First-principles data

| formula | space group | system | functional | remark | highest-frequency Γ mode without LO–TO splitting [1/cm] | experiment |
|---|---|---|---|---|---|---|
| Al2GeS | I-42d | -1.5% biaxial strain in the (110) plane, other dimensions held | HSE06 | without LO-TO splitting | 411 | - |
| Ag2Zn3Al3 | R32 | - | PBEsol | without LO-TO splitting | 368 | - |
| Mo₂SSeTe₂ | P3m1 | - | r²SCAN+D3(BJ) | without LO-TO splitting | 420 | - |
| InAlB₂N₄ | I4̄2m | - | PET-OMAD-S (machine-learned potential) | without LO-TO splitting | 908 | - |
| 1T-TiTe₂ | P3̄m1 | +4.5% [11̄00]/[112̄0] shear strain | r²SCAN+D3(BJ) | without LO-TO splitting | 275 | - |
| AlIn₃NP₃ | Cm | +3.6% [100]/[010] shear strain | optPBE-vdW | without LO-TO splitting | 633 | - |
| Co3PtNi2 | P3m1 | - | PET-OMat-S (machine-learned potential) | without LO-TO splitting | 282 | - |
| MgHf₃C | Pm3̄m | - | LDA | without LO-TO splitting | 622 | - |
| GaSb₂BAs₄ | P3m1 | - | r2SCAN | without LO-TO splitting | 532 | - |
| TeO₃ | R3̄c | +1.6% biaxial strain parallel to (101̄0) | PBEsol | without LO-TO splitting | 769 | - |
| CdGaSbSe | R3m | - | SevenNet-l3i5 (machine-learned potential) | without LO-TO splitting | 195 | - |
| ZnIn₂SnAs₄ | I4̄2m | - | PET-OMat-S (machine-learned potential) | without LO-TO splitting | 216 | - |
| Mn2VO4 | C2/m | on the lattice of Zn2VO4 | r2SCAN | doubtful: this method may have relaxed the cell to another structure than the given one; without LO-TO splitting | 631 | - |
| LaMo₂Si₂C | P4/mmm | - | HSE06 | without LO-TO splitting | 523 | - |
| ScNb2Al4 | I4/mmm | - | PBEsol | without LO-TO splitting | 409 | - |
| BaCaAu₂P₂ | P3̄m1 | - | PET-MAD-S 1.6 (machine-learned potential) | without LO-TO splitting | 201 | - |
| wurtzite-kesterite Ag₂ZnSnS₄ | - | +0.75% biaxial strain parallel to (001) | HSE06 | without LO-TO splitting | 356 | - |
| BeAg2SiO4 | I-4 | - | MACE-MPA-0 (machine-learned potential) | without LO-TO splitting | 848 | - |
| SnFe₃Ge₂ | P6/mmm | - | r2SCAN | without LO-TO splitting | 300 | - |
| Fe2Ga2Ge | P-3m1 | - | r2SCAN | not the ground state; without LO-TO splitting | 281 | - |
| Na4AuIBrCl | P2/m | +1.6% uniaxial strain along [001] | PBEsol | without LO-TO splitting | 195 | - |
| Ca4H6BrCl | C2/m | +0.75% biaxial strain in the (010) plane | r²SCAN+D3(BJ) | without LO-TO splitting | 1171 | - |
| Mg₃HgTe₄ | P4̄3m | external pressure of 6 GPa | PET-OMat-S (machine-learned potential) | without LO-TO splitting | 303 | - |
| Ca2Co3Au | R-3m | - | CHGNet 0.3.0 (machine-learned potential) | without LO-TO splitting | 213 | - |
| Fe₂NiGa inverse Heusler alloy | - | - | LDA | without LO-TO splitting | 274 | - |
| K₂CdCl₂Br₂ | I4/mmm | in the unit cell of Rb₂CdCl₂Br₂ | PBEsol | without LO-TO splitting | 238 | - |
| PdAu₂In | P4/mmm | - | PBEsol | without LO-TO splitting | 165 | - |
| AgCuF₆ | R3̄ | - | HSE06 | without LO-TO splitting | 558 | - |
| CuAlSnTe₄ | I4̄ | - | r2SCAN | without LO-TO splitting | 300 | - |
| cubic perovskite BaZrO₃ | - | -2% [001] uniaxial strain | PBEsol | without LO-TO splitting | 568 | unstrained BaZrO3 (cubic perovskite, Pm-3m): highest zone-centre phonon = 516 cm⁻¹ (single crystal, infrared reflectivity with Kramers-Kronig analysis) |
| InGa3Al2N6 | Pmm2 | - | r2SCAN | without LO-TO splitting | 776 | - |
| Sc₂S₃ | C2/m | - | r2SCAN | without LO-TO splitting | 374 | - |